DFT results

Measurements on unstrained KF (Fm-3m) find a highest zone-centre phonon of 185.8 cm⁻¹. Calculations on rocksalt KF (under uniaxial strain of -1% in the [001] direction) with r²SCAN+D3(BJ)-ATM (remark: without LO-TO splitting) yield an ω_max(Γ) of 217 cm-1.